First-principles data

Fe$_{2}$CoNi intermetallic [No. 47] | PBEsol | atomic volume: 10.8 Å³ per atom
GeSi7 [R3], +1.6% biaxial strain in the (0001) plane | PET-OMat-S (machine-learned potential) | atomic volume: 19.2 Å³ per atom
scandium molybdenum nitride ScMoN$_{3}$ [No. 99] | PBE | atomic volume: 13.5 Å³ per atom
Ir [P63/mmc] | MACE-MPA-0 (machine-learned potential) | atomic volume: 14.4 Å³ per atom [experiment: Ir (Fm-3m): volume = 14.15 Å³/atom (diffraction)]
platinum copper arsenide PtCu$_{3}$As$_{2}$ [No. 115] | MACE-MPA-0 (machine-learned potential) | atomic volume: 15.2 Å³ per atom
gallium telluride Ga$_{7}$Te$_{10}$ [No. 155] | PET-OMat-S (machine-learned potential) | atomic volume: 33.6 Å³ per atom [experiment: volume = 31.10 Å³/atom (diffraction)]
GaBi intermetallic [No. 166] | PET-MAD-S 1.6 (machine-learned potential) | atomic volume: 26.6 Å³ per atom
K2PdNi3O6 [C2/m] | PBE+U | atomic volume: 16.3 Å³ per atom
zinc-blende GeC, (110) in-plane biaxial strain of -0.75% | GFN1-xTB (tight binding) | atomic volume: 12.3 Å³ per atom
copper zinc oxide CuZn$_{6}$O$_{7}$ [No. 44] | PBE | atomic volume: 12.3 Å³ per atom
C40 TaSi$_{2}$ [No. 181] | MACE-MPA-0 (machine-learned potential) | atomic volume: 14.5 Å³ per atom [experiment: volume = 14.47 Å³/atom (diffraction)]
zirconium tantalum niobium nitride ZrTa$_{2}$Nb$_{2}$N$_{5}$ [No. 139] | PBEsol | atomic volume: 10.8 Å³ per atom